AlAsIn3P3 [#156] (+0.75% [0001] uniaxial strain) was studied in LDA, where its calculated lowest direct bandgap equals 0.337 eV.
Within PBE0@PBE, GaInN2 [#8] (+1.6% [100] uniaxial strain, lateral dimensions fixed) is found to have a calculated lowest direct bandgap of 1.803 eV. Experiment gives In0.5Ga0.5N (alloy, wurtzite, P63mc) a band gap of 1.75 eV (film, 295 K, optical absorption).
Within GW (G₀W₀@PBEsol), lanthanum scandate (LaScO3) [#156] is found to have a calculated lowest direct bandgap of 5.535 eV. Experiment gives LaScO3 (Pnma) a band gap of 6.0 eV (onset of optical conductivity).
Within PBE+D2, As3IZn2 [#15] (-0.75% [010] uniaxial strain) is found to have a calculated lowest direct bandgap of 1.198 eV.